| formula | space group | case | method | result | expt. |
|---|---|---|---|---|---|
| defect chalcopyrite ZnGa2Se4 | - | - | r2SCAN+rVV10 | bulk modulus 48 GPa | ZnGa2Se4 (defect stannite, I-42m): bulk modulus 47 GPa (powder, 300 K, high-pressure X-ray diffraction) |
| FeNb2O7 | P-1 | - | r2SCAN+U+rVV10 | largest atomic magnetic moment 3.93 Bohr magnetons; volume magnetization μ_0M 0.00 T; lowest energy among non-FM spin configurations, referenced to FM -89 meV per magnetic atom | - |
| Cr5Si3 | F222 | (113) face | DFT-r2SCAN | surface energy per unit area 1.83 J m⁻² | - |
| SrIn2ZrN4 | P3m1 | - | DFT-r2SCAN | atomic volume 15.1 Å3/atom | - |
| MnFe5 | P6_3mc | (10-10) face | DFT-r2SCAN | surface energy per unit area 1.84 J m⁻² | - |
| Cs3Sb2Br6Cl3 | P-3m1 | - | r2SCAN+rVV10 | bulk modulus 18 GPa | - |
| CrNb5O6 | P4/mmm | - | DFT-r2SCAN | enthalpy of formation -2.14 eV/atom | - |
| MgFe2O4 | R-3m | - | DFT-HSE06 | calculated minimum direct band gap 3.28 eV | - |
| RbBaNiIrO6 | R-3m | (10-11) face | DFT-r2SCAN | vacuum work function 4.19 eV | - |
| MnFeAs | Cmc2_1 | - | DFT-r2SCAN | elastic shear modulus 30 GPa; Young modulus 81 GPa | - |
| CuSc2O3(TeO3) | P2_1/c | - | DFT-r2SCAN | largest atomic magnetic moment 0.65 Bohr magnetons; volume magnetization μ_0M 0.00 T; lowest energy among non-FM spin configurations, referenced to FM -5 meV per magnetic atom | - |
| KTaO3 | Pm-3m | along: 1 0 0 | DFT-PBEsol | ideal tensile strength 32.4 GPa; elongation at peak tensile stress 20 % | - |
| BaBiCuF7 | P4/nmm | - | DFT-r2SCAN | density ρ 6.25 g/cm³; formation energy with respect to competing phases 61 meV per atom; cohesive energy 4.25 eV/atom | - |
| Ni3CoO4 | R-3m | - | DFT-HSE06 | largest atomic magnetic moment 2.60 Bohr magnetons; volume magnetization μ_0M 0.16 T; lowest energy among non-FM spin configurations, referenced to FM -95 meV per magnetic atom | - |
| Zn3TeSe2O4 | P2_1 | - | r2SCAN+rVV10 | density ρ 5.33 g/cm³; formation energy with respect to competing phases 72 meV per atom; cohesive energy 3.55 eV/atom | - |
| NbSiO4 | P1 | spin-unpolarized | DFT-r2SCAN | density ρ 3.96 g/cm³; cohesive energy 6.61 eV/atom | - |
| Co3MoTeO8 | P2_12_12 | - | r2SCAN+U+rVV10 | net spin moment 0.00 μB/atom | - |
| Co2HfAl | Fm-3m | double counting: fixed, bands: r2scan, kelvin: 600 | r2SCAN+DMFT at 600 K with a fixed double counting | magnetic-ion PDOS normalized to the total DOS at the poorer DMFT gap edge (0 when the gap is absent or determined by a wide band) 0.00 % | - |
| ordered Hf0.5Ti0.5Mn2 | R3m | double counting: fixed, bands: pbesol, kelvin: 600 | PBEsol+DMFT at 600 K with a fixed double counting | magnetic-ion PDOS normalized to the total DOS at the poorer DMFT gap edge (0 when the gap is absent or determined by a wide band) 0.00 % | - |
| Nb4Si | P21/m | - | DFT-PBEsol | density ρ 7.90 g/cm³; total DOS at the Fermi energy 0.76 per eV per atom | Nb4Si (phase not stated): density 8.01 g/cm³ (pycnometric) |
| B2O2S | Cm | - | r2SCAN+rVV10 | density ρ 1.90 g/cm³; formation energy with respect to competing phases 63 meV per atom; cohesive energy 6.09 eV/atom | - |
| Nb2V4InSn | P4/mmm | - | DFT-r2SCAN | elastic shear modulus 64 GPa; Young modulus 167 GPa | - |
| Cu2TaAl | P4/nmm | - | DFT-r2SCAN | net spin moment 0.00 μB/atom | - |
| Rh2MnSi | Fm-3m | (110) face | DFT-r2SCAN | vacuum work function 4.70 eV | - |